Simulation summary

At the r2SCAN meta-GGA level, ZrV2CrC4 (R3m) (on the lattice of ZrNb2CrC4) (remark: doubtful) shows a mean density of states in a window of roughly ±0.2 eV centred on EF of 0.359 states/eV per atom, a spin polarization around the Fermi energy of 3.56 % and a largest local spin magnetic moment μ_spin of 2.579 μB.
According to PBEsol+SOC, VCd3 (Pm-3m) (-1% uniaxial strain along [110]) (remark: not the ground state) has a mean density of states in a window of roughly ±0.2 eV centred on EF of 0.878 states/eV per atom, a largest local spin magnetic moment μ_spin of 2.397 μB and a maximum magnitude of the site-projected orbital moment of 0.084 μB.
At the TASK level, CuNi3S4 (P-43m) shows a mean density of states in a window of roughly ±0.2 eV centred on EF of 0.867 states/eV per atom.
At the r2SCAN meta-GGA level, Fe6InSi (R-3m) (no spin) shows a mean density of states in a window of roughly ±0.2 eV centred on EF of 1.693 states/eV per atom.
At the MS1 level, Ca2CuO3 (Immm) shows a mean density of states in a window of roughly ±0.2 eV centred on EF of 0.114 states/eV per atom.
According to r2SCAN meta-GGA, Ag2Ta2Se5S (Cm) (-2% uniaxial strain along [010]) has a mean density of states in a window of roughly ±0.2 eV centred on EF of 0.055 states/eV per atom, a strain energy Es of 3.824 meV atom⁻¹ and a tension-positive uniaxial stress of -2.787 GPa.
At the WC level, Mn2N (Pnnm) (-1% biaxial strain in the (001) plane) shows a mean density of states in a window of roughly ±0.2 eV centred on EF of 0.676 states/eV per atom, a spin polarization around the Fermi energy of -10.95 % and a largest local spin magnetic moment μ_spin of 2.144 μB. Experimentally, unstrained Mn2N (orthorhombic, Pbcn) has an ordered moment of 1.6 μB (for Mn, 120 K).
According to DFT (PBEsol), CrCo3 (Pmmm) has a mean density of states in a window of roughly ±0.2 eV centred on EF of 1.340 states/eV per atom, a mean Fermi velocity ⟨vF⟩ of 2.538 10⁵ m/s, a spin polarization around the Fermi energy of -28.86 %, an arithmetic mean of the Voigt and Reuss shear moduli of 136.8 GPa, a Hill-averaged Young's modulus of 349.0 GPa and a largest local spin magnetic moment μ_spin of 1.169 μB.
According to r2SCAN meta-GGA, Ca3Cd4In2 (C2/m) (on the lattice of Ca3Ag4In2) has a mean density of states in a window of roughly ±0.2 eV centred on EF of 0.372 states/eV per atom.
At the HISS level, MnPt2Co3 (C2/m) (-0.75% uniaxial strain along [010]) shows a mean density of states in a window of roughly ±0.2 eV centred on EF of 0.224 states/eV per atom, a spin polarization around the Fermi energy of -19.67 % and a largest local spin magnetic moment μ_spin of 4.138 μB.
At the DFT-LDA level, FeCo2Ni (I-4m2) (-0.8% biaxial strain in the (001) plane) shows a mean density of states in a window of roughly ±0.2 eV centred on EF of 1.020 states/eV per atom, a mean Fermi velocity ⟨vF⟩ of 2.730 10⁵ m/s, a spin polarization around the Fermi energy of -25.98 %, a largest local spin magnetic moment μ_spin of 2.417 μB, a MCA energy (positive for easy-axis anisotropy) of 0.055 meV atom⁻¹ and a magnetocrystalline anisotropy energy density (positive for an easy axis) of 0.867 MJ/m³.
At the vdW-DF-cx level, Ta2Ag (Fmmm) shows a mean density of states in a window of roughly ±0.2 eV centred on EF of 0.668 states/eV per atom and a mean Fermi velocity ⟨vF⟩ of 4.578 10⁵ m/s.
At the DFT (PBEsol) level, La2Co2CSi2 (C2/m) shows a mean density of states in a window of roughly ±0.2 eV centred on EF of 0.636 states/eV per atom.
According to PBEsol+SOC, FeCoPd6 (P4/mmm) has a mean density of states in a window of roughly ±0.2 eV centred on EF of 1.314 states/eV per atom, a largest local spin magnetic moment μ_spin of 3.193 μB and a maximum magnitude of the site-projected orbital moment of 0.150 μB.
At the vdW-DF2 level, Pt2NbGe2 (I4/mmm) shows a mean density of states in a window of roughly ±0.2 eV centred on EF of 1.063 states/eV per atom.
According to HSE06 hybrid DFT, CsCl-type FeAl (+2% uniaxial strain along [110], other dimensions held) (remark: doubtful: the cells may be in different spin or electronic states, so their differences needn't come from the stated change) has a mean density of states in a window of roughly ±0.2 eV centred on EF of 0.318 states/eV per atom, a spin polarization around the Fermi energy of -43.52 % and a largest local spin magnetic moment μ_spin of 2.577 μB. Experiment gives unstrained FeAl (Pm-3m) an ordered moment of 0 μB (for Fe).
At the SCC-DFTB (tight binding) level, Ag (Im-3m) (at 5 GPa) shows a mean density of states in a window of roughly ±0.2 eV centred on EF of 0.340 states/eV per atom and a mean Fermi velocity ⟨vF⟩ of 11.66 10⁵ m/s.
According to rev-vdW-DF2, Sn2VSe5Te (P3m1) has a mean density of states in a window of roughly ±0.2 eV centred on EF of 0.561 states/eV per atom, a spin polarization around the Fermi energy of 54.43 % and a largest local spin magnetic moment μ_spin of 1.473 μB.
At the BEEF-vdW level, RuWO4 (Cmmm) shows a mean density of states in a window of roughly ±0.2 eV centred on EF of 0.489 states/eV per atom.
According to rMS-RPBEl, PbPd6Bi (P4/mmm) (remark: doubtful) has a mean density of states in a window of roughly ±0.2 eV centred on EF of 0.450 states/eV per atom.
According to DFT (PBEsol), Cr4TiC5 (R-3m) has a mean density of states in a window of roughly ±0.2 eV centred on EF of 0.836 states/eV per atom, a spin polarization around the Fermi energy of 38.78 % and a largest local spin magnetic moment μ_spin of 1.132 μB.
According to r2SCAN meta-GGA, Ir3Al (I4/mcm) (at 10 GPa) has a mean density of states in a window of roughly ±0.2 eV centred on EF of 0.655 states/eV per atom.
At the HSEsol level, Mn5Fe (Cm) shows a mean density of states in a window of roughly ±0.2 eV centred on EF of 0.812 states/eV per atom.
At the rVV10 level, TaMoCo3Al3 (Pmm2) shows a mean density of states in a window of roughly ±0.2 eV centred on EF of 0.800 states/eV per atom, a spin polarization around the Fermi energy of -18.76 %, a largest local spin magnetic moment μ_spin of 1.349 μB, a MCA energy (positive for easy-axis anisotropy) of 0.000 meV atom⁻¹, a magnetocrystalline anisotropy energy density (positive for an easy axis) of 0.001 MJ/m³ and an orbital magnetic moment μL of the most magnetic species of 0.044 μB.
According to HSE06 hybrid DFT, PuPt3 (Pm-3m) (remark: doubtful) has a mean density of states in a window of roughly ±0.2 eV centred on EF of 0.606 states/eV per atom, a spin polarization around the Fermi energy of 89.54 % and a largest local spin magnetic moment μ_spin of 4.220 μB.
According to r2SCAN meta-GGA, Zr2Co2Li (Immm) (remark: doubtful: the average over energy may be far from the value at the Fermi level itself, and can even change the other way) has a mean density of states in a window of roughly ±0.2 eV centred on EF of 0.766 states/eV per atom.
At the HSE06 hybrid DFT level, Ca2Pt2GaSn3 (Cm) (at 1 GPa) shows a mean density of states in a window of roughly ±0.2 eV centred on EF of 0.278 states/eV per atom.
At the HSE06 hybrid DFT level, Ni3In (P63/mmc) shows a mean density of states in a window of roughly ±0.2 eV centred on EF of 0.368 states/eV per atom, a spin polarization around the Fermi energy of -28.98 % and a largest local spin magnetic moment μ_spin of 0.632 μB.
At the r2SCAN meta-GGA level, Sc3PtCu2Al3 (P-62m) shows a mean density of states in a window of roughly ±0.2 eV centred on EF of 0.506 states/eV per atom.
According to r2SCAN meta-GGA, Tl3AlSn4 (Cmmm) (remark: doubtful) has a mean density of states in a window of roughly ±0.2 eV centred on EF of 0.392 states/eV per atom.
At the DFT (PBEsol) level, Cu2Ni3Sn2 (C2/m) (at 6 GPa) shows a mean density of states in a window of roughly ±0.2 eV centred on EF of 0.581 states/eV per atom.
According to DFT-LDA, TiAg2Al (P4/mmm) (on the lattice of TiCu2Al) has a mean density of states in a window of roughly ±0.2 eV centred on EF of 0.772 states/eV per atom and a mean Fermi velocity ⟨vF⟩ of 4.255 10⁵ m/s.